* D88 Si3Zr5, Bi(Zr) (8-fold site), 1/20 substitution: AM05 DOS within ~0.4 eV of EF 0.591 states/eV per atom
* Ga5InPt2Zr8 in I4/mmm, #139: r2SCAN meta-GGA mean atomic volume 18.9 Å^3/atom
* ZrS2 in Fd-3m: DFT (PBEsol) calculated E_gap 0.26 eV [lab value: ZrS2 (1T octahedral layered, P-3m1): band gap = 1.68 eV]
* TiV(001) surface in P4/nmm, #129, film thickness 12.9 Å: HISS (remark: doubtful: it includes the strain energy of another functional's geometry) specific surface energy 1.58 J/m2